PBEsol+SOC run on Ni5Mn2Cr (space group I4/mmm) (remark: doubtful) finished: density of states within about 0.4 eV of the Fermi energy = 1.025 states/eV per atom, max. atomic spin moment ms = 2.846 μB, maximum absolute site-resolved orbital moment m_orb = 0.016 μB
HSE06 run on VPt4 (space group I4/m), (110) surface, 8.7 Å film finished: theoretical band gap = 0.00 eV
vdW-DF-cx run on Fe8Si (space group I4/mmm), (101) face, 9.3 Å slab finished: density of states within about 0.2 eV of the Fermi energy = 1.015 states/eV per atom, spin polarization near the Fermi level = -23.03 %, max. atomic spin moment ms = 2.812 μB
r²SCAN+D3(BJ)-ATM run on Sc2S (space group P63mc), Se_{S} defect, substituted fraction x = 1/8 finished: energy of substitution = 0.94 eV
PBEsol run on Ga2MoTi3 (space group P4/mmm), (110) face, 4.5 Å slab finished: density of states within about 0.2 eV of the Fermi energy = 1.808 states/eV per atom
SevenNet-l3i5 (machine-learned potential) run on cubic potassium hexafluorogermanate, (110) face, 11.6 Å slab finished: surface formation energy = 0.18 J/m²
HSE06 run on KHg2AlS4 (space group I222) finished: a-axis length = 6.415 Å, lattice parameter b = 7.590 Å, lattice parameter c = 8.835 Å, calculated density = 4.598 g/cm3, mean nearest-neighbor separation = 2.432 Å, shortest interatomic distance d_min = 2.270 Å
PBEsol run on W2Mo3N5 (space group P-6m2), P substituting for N (site 1 of 3), 20% P finished: density of states within about 0.4 eV of the Fermi energy = 0.566 states/eV per atom
HLE17 run on CuSrF4 (space group I4/mcm) finished: max. atomic spin moment ms = 0.688 μB
HSE06+D3 run on AlSCl (space group P3m1), isolated sheet, 2 layers thick finished: theoretical direct band gap = 3.627 eV
r²SCAN run on Nb6Ag3Hg (space group Amm2) finished: calculated density = 9.984 g/cm3, mean nearest-neighbor separation = 2.825 Å, a-axis length = 4.784 Å, lattice parameter b = 4.787 Å, lattice parameter c = 15.71 Å, Ag–neighbour distance averaged over the 14 closest atoms = 3.067 Å
r²SCAN run on ordered Hf0.375Zr0.5Ti0.125N (space group R-3m), Se_{N} defect (next to 3 Hf and 3 Zr), substituted fraction x = 1/16 (remark: doubtful) finished: energy of substitution = 5.06 eV
PBEsol run on CoRhSrSi2 (space group I-4m2) finished: V/N = 16.7 Å³/atom
WC run on RuV8 (space group I4/mmm) finished: density of states within about 0.2 eV of the Fermi energy = 1.256 states/eV per atom
B3PW91 run on wolframite-type gallium tantalate, Li_{Ga} defect, substituted fraction x = 1/4 finished: theoretical maximum bandgap in the neighbourhood of the Fermi energy = 3.887 eV, theoretical gap between the highest occupied and lowest unoccupied levels = 0.000 eV, total spin moment per cell = 2 μB, max. atomic spin moment ms = 0.395 μB [measured: undoped GaTaO4 (P2/c): band gap = 4.61 eV (powder, diffuse reflectance)]
HSEsol run on Al3Cu2Sr (space group Cmcm), Sn_{Al} defect (7-fold site), substituted fraction x = 1/12 finished: density of states within about 0.4 eV of the Fermi energy = 0.172 states/eV per atom